First-principles data

| Crystal | Space group | Case | Functional | Calculated bandgap energy [eV] | experiment |
|---|---|---|---|---|---|
| HfZr₂SiO₈ | I4̄2m, #121 | under 5 GPa | CAM-B3LYP | 9.1 | - |
| Au₃Zn₂Al | Cmmm, #65 | under 5 GPa | PBEsol | 0.0 | - |
| B₃As₂Sb | I4̄m2, #119 | - | PBE0 | 2.2 | - |
| Cd3Ir2Ag | P4/mmm | - | HSE06 | 0.0 | - |
| ordered GaP₀.₂As₀.₈ | I4̄m2, #119 | biaxial ε_∥ = +0.8%, (001) plane | HSE06 | 1.4 | unstrained GaP0.2As0.8 (alloy, F-43m): band gap = 1.62 eV (300 K) |
| Mg₂OS | Cm, #8 | - | evGW0@r2SCAN | 4.4 | - |
| BaSr2S3 | Immm | - | N12 | 2.4 | - |
| AuIn | P4/nmm, #129 | - | HSE06 | 0.0 | AuIn (phase not stated): band gap = 0 eV (a metal, no gap) |